Calculated properties

SnSi$_3$CGe$_3$ (R3m)
functional: r²SCAN
density of states within about 0.2 eV of the Fermi level: 0.025 states/eV per atom

SnCs$_2$ClBr$_5$ (I4mm)
functional: GGA-PBEsol
bulk modulus: 11 GPa

HfPb$_2$OS$_3$ (Immm)
functional: AM05
lowest optical phonon at the zone centre (negative if imaginary): -117.6 cm⁻¹

In$_2$ScYN$_4$ (P-42m)
functional: RS-DDH
theoretical smallest direct gap: 2.521 eV

VScO$_4$ (Cmcm)
functional: r²SCAN
shear modulus (Hill average): 51.46 GPa
Young's modulus (Hill average): 130.2 GPa
Poisson's ratio (Hill average): 0.265
longitudinal speed of sound in a polycrystal: 6.899 km/s
transverse speed of sound in a polycrystal: 3.902 km/s

NiAs-type TiS, -1.2% uniaxial strain along [1-100]
functional: vdW-DF2
volume: 16 Å³ per atom
lab value: unstrained TiS (P63/mmc): volume 15.18 Å³/atom (diffraction)

La4O (Pm-3m)
functional: r²SCAN
remark: without LO-TO splitting
highest zone-center phonon frequency: 251 cm⁻¹

Nb$_3$W$_4$ (R-3m)
functional: GGA-PBEsol
lowest optical phonon at the zone centre (negative if imaginary): 133.5 cm⁻¹
resistivity from phonons at 300 K (in the basal plane): 4.216 μΩ cm
resistivity from phonons at 300 K (along c): 4.508 μΩ cm
electron-phonon coupling constant λ: 0.197
electrons' mean free path at 300 K: 21.45 nm

C$_3$GeSi$_6$ (R3m)
functional: GFN1-xTB (tight binding)
shear modulus (Hill average): 59.89 GPa
Young's modulus (Hill average): 153.7 GPa
elastic constant C11: 186.1 GPa
elastic constant C12: 63.84 GPa
elastic constant C13: 76.97 GPa
elastic constant C33: 275.1 GPa

GaCd$_2$AgO$_4$ (Pmn2$_1$)
functional: HISS
theoretical band gap: 2.3 eV

Al$_4$CO$_4$ (I-4)
functional: SevenNet-l3i5+D3(BJ) (machine-learned potential)
remark: without LO-TO splitting
highest zone-center phonon frequency: 836 cm⁻¹

Ni$_6$SiSb (P4/mmm)
functional: optB86b-vdW
density of states within about 0.2 eV of the Fermi level: 0.558 states/eV per atom

GaHg$_3$Ba$_2$ (Pmm2), on the lattice of Ba2Ag3Ga
functional: HISS
theoretical band gap: 0.0 eV

Ca6ZrSe8 (Fm-3m), -1.5% biaxial strain in the (001) plane
functional: PET-MAD-S 1.6 (machine-learned potential)
energy relative to the unstrained cell: 4.319 meV/atom
mean in-plane stress, positive in tension: -1.765 GPa

zinc-blende ZnSe (F-43m)
functional: r2SCAN+D3(BJ)
theoretical smallest direct gap: 1.940 eV
lab value: band gap 2.6 eV (300 K)

Na$_2$K$_4$PSb (P-6m2)
functional: PET-OMat-S (machine-learned potential)
bulk modulus: 15 GPa